Task: estimate the G0W0 with spin-orbit coupling result for Mg₂ScSbO₆ in R3, rhombohedral.
Answer: calculated E_gap 6.18 eV

Q: What does r²SCAN give for Li2BeGeS4 in I-42m?
A: The calculated E_gap is 2.29 eV.

Task: estimate the HSE06 result for matlockite-type BaBrF in P4/nmm, tetragonal.
Answer: calculated E_gap 6.09 eV
When it is measured, the band gap is 8.3 eV (excitation spectrum threshold).

Q: What does r²SCAN give for Ba₂Nb₂O₇ in Cmcm, orthorhombic?
A: The calculated E_gap is 2.95 eV.

Q: What does HSE06 give for Ge3TeSe2 in P3m1?
A: The calculated E_gap is 0.69 eV.

Q: What does DD-r2SCANH with spin-orbit coupling give for Ba₂InSbS₅ in Pnma, orthorhombic?
A: The calculated E_gap is 3.26 eV.

Q: What does HSE06 give for AgFe2InTe4 in I-42m?
A: The calculated E_gap is 1.75 eV.

Q: What does r2SCAN+U give for α-Sr2CrO4 in I4/mmm?
A: The calculated E_gap is 0.61 eV.
Experiment gives Sr2CrO4 (I4/mmm) a band gap of 0.3 eV (film, in-plane optical conductivity).

Q: What does HSE06 give for ZrSnF₆ in P2/c, monoclinic?
A: The calculated E_gap is 5.03 eV.

Task: estimate the HSE06 result for ZnSnF₆ in R3̄, rhombohedral.
Answer: calculated E_gap 6.36 eV

Task: estimate the r²SCAN result for Zr₄WC₄ in I4/m, tetragonal.
Answer: calculated E_gap 0.00 eV

Q: What does HSE06+D3 give for CuCr2O4 in I41/amd?
A: The calculated E_gap is 2.30 eV.

Task: estimate the r2SCAN+rVV10 result for Cu2CdSiTe2S2 in Fmm2.
Answer: calculated E_gap 0.64 eV

Q: What does r²SCAN give for Cu₂AlBO₄ in I4̄, tetragonal?
A: The calculated E_gap is 0.53 eV.

Q: What does r²SCAN give for Na₂Pb₂Ge₂O₇ in P3̄, trigonal?
A: The calculated E_gap is 3.15 eV.

Task: estimate the HSE06 result for Zn₅Se₄S in I4̄, tetragonal.
Answer: calculated E_gap 2.58 eV
In experiments on ZnS0.2Se0.8 (P63mc), the band gap is 2.84 eV (nanostructure, UV-vis absorption edge).